Within SCAN, Cd$_{\mathrm{i}}^{×}$ in Cd$_3$Ca [Pm$\bar{3}$m, #221] (32-atom supercell) is found to have an electronic density of states near the Fermi level (within about 0.4 eV) of 0.463 states/eV per atom.
WN [P63/mmc] was studied in GGA-PBEsol, where its cell length a equals 2.827 Å and its lattice constant c equals 5.761 Å.
The (10-10) surface of HfSiC2 [P63mc] (8.8 Å film) was studied in GGA-PBE, where its VBM depth below vacuum equals 4.52 eV.
Within LDA (VWN), 1T-SnSSe is found to have a theoretical minimum direct band gap of 1.016 eV.
ZrNi2 [Fd-3m] was studied in GGA-PBE, where its cell length a equals 6.970 Å. In experiments on ZrNi2 (Fd-3m), a = 6.915 Å (C15).
Within revPBE, TaNb3O10 [Pm] (remark: doubtful: it includes the strain energy of another functional's geometry) is found to have a mixing energy relative to Ta$_2$O$_5$ and Nb$_2$O$_5$ in the Pbam structure of 0.864 meV/atom.
In$_{\mathrm{Se}}^{×}$ (site 3 of 3) in Ga$_3$InSe$_3$S [P3m1, #156] (relative to the pure elements, supercell of 32 atoms) was studied in PBE+D3(BJ), where its formation energy E$_f$ equals 2.70 eV.
The (001) surface of TiWO4 [P-421m] (11.6 Å film) was studied in LDA, where its WF equals 4.05 eV.
Within WC, the (11$\bar{2}$0) facet of AlZn [R$\bar{3}$m, #166] (8.6 Å thick layer) (remark: doubtful: the k-mesh, or the interpolation on it, may be too coarse) is found to have an electronic density of states near the Fermi level (within about 0.2 eV) of 0.335 states/eV per atom.
Mg$_4$Cd$_4$Se$_3$Te$_5$ [Pm, #6] was studied in PET-OMat-S (machine-learned potential), where its mean atomic volume equals 32.6 A^3/atom.
Within LDA, the (010) facet of nickel monosilicide [Pmmn, #59] (9.8 Å thick layer) is found to have an electronic density of states near the Fermi level (within about 0.2 eV) of 0.360 states/eV per atom.
The (010) surface of Pd2SiGe [Pmc21] (6.2 Å film) was studied in GGA-PBEsol (remark: doubtful), where its electronic density of states near the Fermi level (within about 0.2 eV) equals 0.346 states/eV per atom.
Within PET-OMAD-S (machine-learned potential), the (110) facet of zinc-blende SnGe (H-passivated thin film, t = 4.4 Å) is found to have an E$_{surf}$ with the bulk solid and H$_2$ molecules as reference states of 0.401 J m⁻².
Within LDA, cubic BaZrO3 [Pm-3m] is found to have a cell length a of 4.140 Å, a D$_{calc}$ of 6.470 g cm⁻³, an average nearest-neighbor distance of 2.242 Å and a mean interatomic distance between zirconium and its 6 nearest neighbouring atoms of 2.070 Å. Experiment gives it a = 4.192 Å (cubic perovskite, powder, 300 K, X-ray diffraction) and a density of 6.26 g/cm³ (pycnometry).
The (001) facet of SnGeO$_4$ [P2$_1$/c, #14] (5.1 Å thick layer) was studied in HSE06@PBE, where its VBM depth below vacuum equals 8.73 eV.
A nanosheet of TaAsCl [R3m, #160] (2 monolayers) was studied in GGA-PBE (remark: doubtful), where its WF equals 4.90 eV.
Within LDA, rock-salt LaSe [Fm-3m] is found to have an electronic density of states near the Fermi level (within about 0.4 eV) of 0.532 states/eV per atom.
Within LDA, Mo$_4$S$_2$Se$_5$Te [P3m1, #156] is found to have a theoretical gap between the highest occupied and lowest unoccupied levels of 0.151 eV.
Within GGA-PBEsol, the (10$\bar{1}$1) facet of GST-124 [R$\bar{3}$m, #166] (3.8 Å thick layer) is found to have an electronic density of states near the Fermi level (within about 0.2 eV) of 0.509 states/eV per atom.
Within GGA-PBE, the (100) facet of t-hafnium(IV) oxide (3.6 Å thick layer) is found to have an electron affinity (EA) of 2.25 eV. In experiments on HfO2 (phase not stated), the electron affinity is 2.5 eV.
The (11-20) surface of CuGaS2 [P3m1] (5.6 Å film) was studied in PET-OMat-S (machine-learned potential), where its E$_{surf}$ equals 0.28 J m⁻².
GaAlN$_2$ [Cm, #8] was studied in GGA-PBE, where its mean electronic dielectric constant ε$_∞$ equals 5.157 and its static refractive index n(0) averaged over directions equals 2.271. In the lab, Al0.5Ga0.5N (alloy, P63mc) shows an electronic permittivity of 4.4 (film, in the basal plane, infrared ellipsometry).
Within GGA-PBEsol, LiSbTe2 [P-3m1] is found to have a theoretical minimum direct band gap of 0.753 eV.
Within revPBE, the (11$\bar{2}$0) facet of RbCsI$_2$ [R$\bar{3}$m, #166] (13.5 Å thick layer) (remark: doubtful: it includes the strain energy of another functional's geometry) is found to have an E$_{surf}$ of 0.16 J m⁻².
The (110) facet of zinc-blende ZnSe (8.0 Å thick layer) was studied in GGA-PBE (remark: doubtful: it includes the strain energy of another functional's geometry), where its E$_{surf}$ equals 0.38 J m⁻². In the lab, it shows a surface energy of 0.6 J/m² ((110) face, fracture energy, fracture experiments).
Within HSEsol, the (111) surface of Cu2O [Pn-3m] (7.3 Å film) is found to have a theoretical electronic band gap of 2.00 eV. Experiment gives bulk Cu2O (Pn-3m) a band gap of 2.2 eV (direct).
The (11-20) surface of SnGe3 [R3m] (8.5 Å film, hydrogen-capped) was studied in GGA-PBE, where its E$_{surf}$ with the bulk solid and H$_2$ molecules as reference states equals 0.327 J m⁻².
The (001) facet of orthorhombic CuSrO$_2$ (6.0 Å thick layer) was studied in optB86b-vdW, where its WF equals 3.66 eV.
Within GGA-PBEsol, Pd substituting for Pt in FePtNi6 [P4/mmm] (1 in 4) is found to have an electronic density of states near the Fermi level (within about 0.4 eV) of 1.216 states/eV per atom, a degree of spin polarisation around E$_F$ of -47.28 %, a total spin magnetic moment of the cell of 26.84 Bohr magnetons and a maximum spin magnetic moment on a single atom of 2.808 Bohr magnetons.
diniobium pentoxide [P2$_1$/m, #11] was studied in PBE+D3(BJ), where its average spacing between adjacent layers equals 7.091 Å.
Within optB88-vdW, a sheet of PdPtSTe [R3m] (1 layer) (remark: doubtful) is found to have a WF of 5.66 eV.
Within LDA, V$_{\mathrm{P}}^{×}$ in Al$_5$PAs$_4$ [R3m, #160] (40-atom supercell) (remark: doubtful: the moment doesn't fit the electron count, so bands are partly filled on this k-mesh) is found to have a theoretical gap between the highest occupied and lowest unoccupied levels of 0.000 eV.